DFT results

- monoclinic SiC3O8 (space group C2, no. 5): SevenNet-l3i5 (machine-learned potential) bulk elastic modulus 75 GPa
- orthorhombic CdZnSiTe4 (space group Aem2, no. 39): PET-OMat-S (machine-learned potential) bulk elastic modulus 25 GPa
- YScGa4Al2N8 (space group I-4m2): PET-OMAD-S (machine-learned potential) bulk elastic modulus 164 GPa
- chalcopyrite MgSnAs2: vdW-DF bulk elastic modulus 39 GPa
- rhombohedral caesium germanium iodide: DFT-r2SCAN bulk elastic modulus 10 GPa
- 1T-tungsten disulphide: rev-vdW-DF2 bulk elastic modulus 51 GPa; vs experiment: WS2 (P63/mmc): bulk modulus = 61 GPa
- orthorhombic lithium zinc orthophosphate (space group Pnma, no. 62): SevenNet-0 (machine-learned potential) bulk elastic modulus 94 GPa
- Cu7Co (space group Pmmm): PET-OMat-S (machine-learned potential) bulk elastic modulus 149 GPa
- NiSi (space group Pmmn): DFT-PBEsol bulk elastic modulus 188 GPa; vs experiment: bulk modulus = 162 GPa (powder, 300 K, diamond anvil cell XRD to 44 GPa)
- α-PbO2-type SnO2 (space group Pbcn): DFT-PBEsol bulk elastic modulus 183 GPa; vs experiment: bulk modulus = 208 GPa (powder, X-ray diffraction in a diamond anvil cell)
- rhombohedral Cs4CdAsP (space group R3m, no. 160): PET-OMat-S+D3(BJ) (machine-learned potential) bulk elastic modulus 13 GPa
- rhombohedral scandium orthoaluminate (space group R3, no. 146), R3 site ordering, fraction of unlike pairs = 50%: SevenNet-0 (machine-learned potential) bulk elastic modulus 195 GPa; vs experiment: ScAlO3 (orthorhombic perovskite, Pnma): bulk modulus = 232 GPa (298 K)